* LaYCu2Se4 [P-3m1]: BLYP formation enthalpy -1.30 eV per atom
* bcc Ta: DFT (PBEsol) electron-phonon resistivity at 300 K 12.5 μΩ·cm; vs measured: resistivity 13.1 μΩ cm (polycrystal, 293 K, handbook value)
* HgHfCl6 [R-3]: r2SCAN meta-GGA volume 25.7 Å³/atom
* Ba3Lu2Se6 [I4/mmm]: r2SCAN-L me* 0.86 m_e
* SbSO [I4/mmm], +2% uniaxial strain along [110]: AM05 lowest optical phonon frequency at Γ (imaginary shown as negative) 10.66 cm⁻¹
* MgHgZnTe3 [Cm]: PET-OMAD-S (machine-learned potential) (remark: without LO-TO splitting) highest phonon wavenumber at q = 0 (without LO–TO splitting) 251 cm⁻¹
* AlIn3Se4 [Pm-3m]: DFT (PBEsol) electronic DOS in a window of about ±0.4 eV centered on the Fermi energy 0.463 states/eV per atom, Voigt–Reuss–Hill shear modulus 11.80 GPa, VRH-averaged elastic modulus E 33.27 GPa, max. Γ phonon freq. (computed cell) 153.7 cm⁻¹, Poisson's ratio νH in the Hill approximation 0.410, polycrystalline longitudinal sound velocity 3.568 km s⁻¹
* TaCuGe [P4/nmm]: BLYP electronic DOS in a window of about ±0.2 eV centered on the Fermi energy 0.210 states/eV per atom